compound  space group  case  measured  method  remark  result
BaMg₂F₆ (barium magnesium fluoride)  Pnma  (111)-oriented surface  -  DFT (r2SCAN)  -  γ_surf 0.71 J m⁻²
Cu₂CdSnTe₂Se₂  Fmm2  -  -  HSEsol  -  average volume per atom 26.6 Å3/atom
Pt₂NiGe (platinum nickel germanide)  Fmmm  -  -  DFT (r2SCAN)  -  λep⟨(ħω)²⟩ with the r²SCAN functional 24 meV²; α²F-weighted log-average phonon energy from r2SCAN 10.9 meV
TaMn₂B₄ (tantalum manganese boride)  Immm  -  -  DFT (r2SCAN)  -  middle principal plasma frequency normalised by the highest 0.88; solar-weighted absorptance of a planar surface 44 %; visible light transmittance of a film 10 nm thick 21 %; plasmonic quality factor −ε1/ε2 at 633 nm 0.00; reflectivity R(λ = 633 nm) 56 %; reflectivity difference ΔR between polarisations at λ = 633 nm 5 points
K₂NaMoF₆ (potassium sodium molybdenum fluoride)  Fm3̄m  -  -  r2SCAN+U  -  formation energy per atom -3.01 eV atom⁻¹
Sc2SbI2  R-3m  -  -  r2SCAN+D4  -  bulk modulus K 25 GPa
wolframite-type ScNbO4  P2/c  -  band gap = 4.8 eV (monoclinic wolframite-type, powder, UV-vis diffuse reflectance)  hybrid DFT (HSE06)  -  theoretical energy gap 5.14 eV
Ba4HfO6  R-3c  -  -  DFT (r2SCAN)  -  bulk modulus K 84 GPa
Fe₂(SeO₄)₃ (iron(III) selenate)  P2₁/c  -  -  r2SCAN+U  -  shear modulus 35 GPa; elastic modulus 87 GPa
MgZn₄S₅ (magnesium zinc sulfide)  P3m1  -  -  r2SCAN+rVV10  -  average volume per atom 20.0 Å3/atom
Sr₂PrSbO₆  P2₁/c  -  -  DFT (r2SCAN)  4f moments left out  net spin moment 0.00 μB/atom
KCu₃As₂ (potassium copper arsenide)  C2/m  -  -  r2SCAN+rVV10  -  shear modulus 30 GPa; elastic modulus 77 GPa
Sr3GeO  Pnma  -  -  r2SCAN+rVV10  -  formation energy per atom -1.64 eV atom⁻¹
ScGa intermetallic  Pm3̄m  -  -  DFT (r2SCAN)  -  formation energy per atom -0.63 eV atom⁻¹
Fe₄RhSi (iron rhodium silicide)  P4/mmm  (103)-oriented surface  -  DFT (r2SCAN)  -  γ_surf 2.24 J m⁻²
CeZr₆O₁₄ (cerium zirconium oxide)  Pmm2  -  -  r2SCANh  -  net spin moment 0.00 μB/atom
MnScGaS₄ (manganese scandium gallium sulfide)  Imma  temperature: 300  -  Boltzmann equation in r2SCAN  -  average phonon linewidth-to-frequency ratio at 300 K from the Boltzmann transport equation with r2SCAN 2.20 %; Wigner coherence term as a fraction of the total lattice thermal conductivity at 300 K (r2SCAN, Boltzmann transport) 5.00 %
Zn₄TeSe₃  R3m  -  -  HSEsol  -  average volume per atom 23.7 Å3/atom
La3ZnCrS7  P63  (10-11) surface  -  DFT (r2SCAN)  -  γ_surf 0.75 J m⁻²
Mg3WO6  R-3  -  -  hybrid DFT (HSE06)  -  theoretical smallest direct gap 4.93 eV
ScZr₂N₃ (scandium zirconium nitride)  Immm  -  -  DFT (r2SCAN)  -  relative spread of the superconducting gap Δk across the Fermi surface in r2SCAN 46 %; intrinsic coherence length ξ0 from r²SCAN 281 nm; London magnetic penetration depth of the defect-free crystal 35 nm; λep⟨(ħω)²⟩ with the r²SCAN functional 995 meV²; α²F-weighted log-average phonon energy from r2SCAN 36.7 meV
Fe₈Al₂Si (iron aluminum silicide)  C2/m  -  -  DFT (r2SCAN)  -  average volume per atom 12.0 Å3/atom
Bi₈Se₉ (bismuth selenide)  R3̄m  (011̄5)-oriented surface  -  r2SCAN+rVV10  perhaps lowered by a distortion  γ_surf 0.48 J m⁻²
Cu₂InAlSe₄ (copper indium aluminum selenide)  I4̄  -  -  r2SCAN, at 300 K with vibrations  -  V(300 K) from r2SCAN with phonon contributions 23.28 Å3/atom
YNi₄Ge₂ (yttrium nickel germanide)  P4₂/mnm  (301)-oriented surface, nonmagnetic calculation  -  DFT (r2SCAN)  -  γ_surf 1.69 J m⁻²
LiFeGe₂O₆  C2/c  -  -  r2SCAN+U  -  formation energy per atom -1.93 eV atom⁻¹
SrNb₆O₁₆ (strontium niobium oxide)  Amm2  -  -  DD-r2SCANH with spin-orbit coupling  -  theoretical energy gap 3.58 eV
NbIrGe (niobium iridium germanide)  Pnma  compare: structure  -  PBEsol against the same structure relaxed again  -  PBEsol energy relative to the lower-energy structure in its trial report 34 meV atom⁻¹
Tl₂Mn₃S₆ (thallium manganese sulfide)  C2/m  (001)-oriented surface  -  DFT (r2SCAN)  -  E_vac − EF 3.71 eV
Al5O6(BO3)  Cmc21  -  -  hybrid DFT (HSE06)  -  formation energy per atom -3.07 eV atom⁻¹
SrPd2Bi2  P21/m  -  -  r2SCAN+rVV10  -  net spin moment 0.00 μB/atom
CsNb₄O₆ (cesium niobium oxide)  P4/mmm  -  -  DFT (r2SCAN)  -  average volume per atom 13.4 Å3/atom